Simulation summary

YAlF6 (space group Fm-3m) | RPA@r²SCAN | energy of formation: -4.1 eV per atom
IrGe (space group No. 62) | GGA-PBEsol | energy of formation: -0.3 eV per atom [measured: formation enthalpy = -66.2 kJ/mol (by direct synthesis calorimetry)]